Computed values

compound; symmetry; functional; remark; maximum zone-center phonon frequency (no LO-TO splitting) [1/cm]; observed
FeSb2; I4/mcm, No. 140; HSEsol; without LO-TO splitting; 171; FeSb2 (orthorhombic Pnnm): highest zone-centre phonon = 269 cm⁻¹ (single crystal, 295 K, polarized infrared reflectance)